Simulation summary

Formula & Symmetry & System & Functional & Remark & Mean atomic volume [Å^3/atom] & expt. \\
\hline
FeCoNi & Pnma & - & HSE06 & doubtful & 12.1 & - \\
ZrTi2Pt3Si3 & P3m1 & +1% biaxial strain in the (0001) plane & PET-OMat-S+D3(BJ) (machine-learned potential) & - & 17.4 & - \\
AgInSe2 & R-3m & - & LDA & - & 21.6 & AgInSe2 (I-42d): volume 27.27 Å³/atom (diffraction) \\
Sc6WO12 & R-3 & (0001) in-plane biaxial strain of -2.4% & r2SCAN & - & 11.1 & unstrained Sc6WO12 (R-3): volume 11.64 Å³/atom (diffraction) \\
Pd4Cd3Al & I4/mmm & - & vdW-DF-cx & - & 16.1 & - \\
LaRuPbSi & P2_1/m & under uniaxial strain of +2% in the [010] direction & HSE06 & - & 22.3 & - \\
Pt4NiCu5 & P4/mmm & +2% biaxial strain in the (001) plane & PBEsol & - & 12.8 & - \\
Ca6HfS8 & Fm-3m & under uniaxial strain of +3% in the [111] direction & MACE-MPA-0 (machine-learned potential) & - & 24.8 & - \\
ScInSeTe2 & R-3m & ordered, space group R-3m, 33% unlike pairs & r2SCAN+D3(BJ) & - & 28.9 & - \\
Si2H6Cl5SeTa & Cmc21 & - & rVV10 & - & 19.4 & - \\
TiNb3Co7Pt & R3m & - & PET-OMat-S (machine-learned potential) & - & 13.1 & - \\
Sc3As2S & P6_3/mmc & - & r2SCAN & - & 19.9 & - \\